Simulation summary

According to revPBE+D3(BJ), AlB₃N₃Sb [#25] (remark: doubtful) has a DOS within ~0.2 eV of EF of 0.188 states/eV per atom.

At the PW91 level, AlZrTaC₃ [#15] shows a ΔHf of -0.4 eV atom⁻¹.

According to r2SCAN, KAgMnO₂ [#40] has a largest local spin magnetic moment μ_spin of 4.280 μB.

According to PBE, BaTiO₃ [#87] (-1% (001) biaxial strain) has an electron effective mass m* of 2.16 m_0. When BaTiO3 (P4mm) is measured, the electron mass is 6.5 m_e (n-type).

At the PBE+U level, BaGd₂PbO₅ [#127] shows a largest local spin magnetic moment μ_spin of 6.840 μB.

According to PET-OMAD-S (machine-learned potential), ordered In₀.₈Al₀.₂Sb [#44] has a ΔHf of -0.1 eV atom⁻¹.

At the PBE level, YGa₂AlN₄ [#6] shows a volume per atom of 13 Å^3/atom.

At the PBE level, Zr₃TiO₆Se₂ [#6] shows a ΔHf of -2.7 eV atom⁻¹.

At the MACE-MPA-0 (machine-learned potential) level, CdGeP₂ [#115] (P = 2 GPa) shows a volume per atom of 23 Å^3/atom. As measured, CdGeP2 (I-42d) at ambient pressure has a volume of 22.15 Å³/atom (diffraction).

According to PBE, ordered MnS₀.₅Te₀.₅ [#11] (-2.4% strain applied along the [001] axis) has a largest local spin magnetic moment μ_spin of 4.045 μB, a strain energy Es of 3.198 meV atom⁻¹ and a stress along the uniaxial loading direction (positive for tension) of -2.018 GPa.

At the PBE level, Pt2ZnCoO4 [P2/m] (-3% biaxial strain in the (100) plane, other dimensions held) shows a DOS within ~0.2 eV of EF of 0.570 states/eV per atom, a strain energy Es of 36.81 meV atom⁻¹ and an average of the two in-plane principal stresses (tension taken as positive) of -18.95 GPa.

At the PBE level, a 2D sheet of WMoS₂Te₂ (remark: doubtful) shows a CBM depth below vacuum of 3.2 eV.

At the HSEsol level, ordered Hf₀.₅Ti₀.₅O₂ [#115] shows a calculated VBM–CBM gap of 3.9 eV. Experimentally, Hf0.5Ti0.5O2 (orthorhombic, Pbcn) has an optical gap of 3.42 eV (film, as deposited, indirect allowed transition, XPS Hf:Ti 0.48:0.52, optical absorption).

According to PBEsol, ordered GaAs₀.₅Sb₀.₅ [#8] has a calculated VBM–CBM gap of 0.0 eV. As measured, GaAs0.5Sb0.5 (alloy, F-43m) has a band gap of 0.81 eV.

According to PBEsol, Hf2NbMoN4 [P-6m2] (+0.5% biaxial strain in the (0001) plane) has a volume per atom of 11 Å^3/atom.

According to PBE, Ga₂AlAs₃ [#119] (+1% strain applied along the [110] axis) (remark: without LO-TO splitting) has a highest-frequency Γ mode without LO–TO splitting of 361 1/cm.